We ran r²SCAN on Cr2O3 (space group R-3c) and found that its average volume per atom is 10 Å³/atom. Experiment gives it a volume of 9.64 Å³/atom (298 K, diffraction). We ran DD-RSH-CAM on Sm2Ti2O5S2 (space group I4/mmm) (r2SCAN-optimized structure) (remark: 4f levels left out) and found that its calculated band gap is 2.7 eV. As measured, Sm2Ti2O5S2 (I4/mmm) has a band gap of 2.0 eV (approximate value).